Calculations on GeSb2S2Te2 (space group I-4m2) with PET-OMat-S (machine-learned potential) (remark: without LO-TO splitting) yield a highest phonon wavenumber at q = 0 (without LO–TO splitting) of 230 cm-1.

Calculations on GeBiSbS₄ (space group I4̄m2, no. 119) with SevenNet-0 (machine-learned potential) (remark: without LO-TO splitting) yield a highest phonon wavenumber at q = 0 (without LO–TO splitting) of 235 cm-1.

As measured, Si0.5Ge0.5 (diamond-type random alloy, Fd-3m) has a highest zone-centre phonon of 490 cm⁻¹ (film, 300 K, Raman scattering). Calculations on SiGe (space group R-3m) (+1% biaxial strain in the (0001) plane) with PET-MAD-S 1.6 (machine-learned potential) (remark: without LO-TO splitting) yield a highest phonon wavenumber at q = 0 (without LO–TO splitting) of 465 cm-1.

With SevenNet-0 (machine-learned potential), we obtain for InAl₃P₂Sb₂ (space group R3m, no. 160) (remark: without LO-TO splitting) a highest phonon wavenumber at q = 0 (without LO–TO splitting) of 424 cm-1.

Experimentally, Mg2GeO4 (Fd-3m) has a highest zone-centre phonon of 777 cm⁻¹ (powder, Raman). Calculations on Mg2GeO4 (space group Fd-3m) with PBEsol (remark: without LO-TO splitting) yield a highest phonon wavenumber at q = 0 (without LO–TO splitting) of 744 cm-1.

With PET-OMat-S (machine-learned potential), we obtain for NaYVO4 (space group I4mm) (remark: without LO-TO splitting) a highest phonon wavenumber at q = 0 (without LO–TO splitting) of 676 cm-1.

With PBE, we obtain for CoCuAl₂ (space group P6̄m2, no. 187) (remark: without LO-TO splitting) a highest phonon wavenumber at q = 0 (without LO–TO splitting) of 354 cm-1.

Calculations on Li₂IrZn (space group F4̄3m, no. 216) with rev-vdW-DF2 (remark: without LO-TO splitting) yield a highest phonon wavenumber at q = 0 (without LO–TO splitting) of 425 cm-1.

Calculations on Pb2BiTaO6 (space group I4/m) with MACE-MPA-0 (machine-learned potential) (remark: without LO-TO splitting) yield a highest phonon wavenumber at q = 0 (without LO–TO splitting) of 731 cm-1.

With MACE-MPA-0 (machine-learned potential), we obtain for HfZrSi₄ (space group P2/c, no. 13) (remark: without LO-TO splitting) a highest phonon wavenumber at q = 0 (without LO–TO splitting) of 291 cm-1.

With PET-OMat-S (machine-learned potential), we obtain for CdFeSeTe (space group R3m, no. 160) (remark: not the ground state; without LO-TO splitting) a highest phonon wavenumber at q = 0 (without LO–TO splitting) of 178 cm-1.

Calculations on GeSi₅ (space group Imm2, no. 44) (+3% uniaxial strain parallel to [001]) with PBEsol (remark: without LO-TO splitting) yield a highest phonon wavenumber at q = 0 (without LO–TO splitting) of 492 cm-1.

Calculations on WMoTe₄ (space group P6̄m2, no. 187) ((0001)-plane biaxial strain: +1%) with rev-vdW-DF2 (remark: without LO-TO splitting) yield a highest phonon wavenumber at q = 0 (without LO–TO splitting) of 281 cm-1.

With PBEsol, we obtain for TiN (uniaxially strained by +2% along [001], zero transverse strain) (remark: without LO-TO splitting) a highest phonon wavenumber at q = 0 (without LO–TO splitting) of 531 cm-1.

Calculations on Bi2S3 (space group R-3m) with PET-MAD-S 1.6+D3(BJ) (machine-learned potential) (remark: without LO-TO splitting) yield a highest phonon wavenumber at q = 0 (without LO–TO splitting) of 273 cm-1.

Calculations on half-Heusler ScNiSb (space group F-43m) with MACE-MPA-0 (machine-learned potential) (remark: without LO-TO splitting) yield a highest phonon wavenumber at q = 0 (without LO–TO splitting) of 234 cm-1.

Calculations on SrCaZr₂O₆ (space group P4/mmm, no. 123) with MACE-MPA-0 (machine-learned potential) (remark: without LO-TO splitting) yield a highest phonon wavenumber at q = 0 (without LO–TO splitting) of 798 cm-1.

Calculations on Na₃LiI₄ (space group R3̄m, no. 166) with PBE (remark: without LO-TO splitting) yield a highest phonon wavenumber at q = 0 (without LO–TO splitting) of 238 cm-1.

Calculations on TaNbC2 (space group Pmm2) with MACE-MPA-0 (machine-learned potential) (remark: without LO-TO splitting) yield a highest phonon wavenumber at q = 0 (without LO–TO splitting) of 505 cm-1.

Calculations on CoCu (space group R-3m) with EAM (force field) (remark: without LO-TO splitting) yield a highest phonon wavenumber at q = 0 (without LO–TO splitting) of 300 cm-1.

Calculations on InGa₃Sb₄ (space group Pmm2, no. 25) with PET-OMAD-S (machine-learned potential) (remark: without LO-TO splitting) yield a highest phonon wavenumber at q = 0 (without LO–TO splitting) of 212 cm-1.

With PET-OMat-S (machine-learned potential), we obtain for SbBP2 (space group R3m) (remark: without LO-TO splitting) a highest phonon wavenumber at q = 0 (without LO–TO splitting) of 620 cm-1.

Calculations on hcp Cu with SevenNet-l3i5 (machine-learned potential) (remark: without LO-TO splitting) yield a highest phonon wavenumber at q = 0 (without LO–TO splitting) of 269 cm-1.

With PET-OMAD-S (machine-learned potential), we obtain for a two-dimensional crystal of InSbSeTe₂ (remark: without LO-TO splitting) a highest phonon wavenumber at q = 0 (without LO–TO splitting) of 181 cm-1.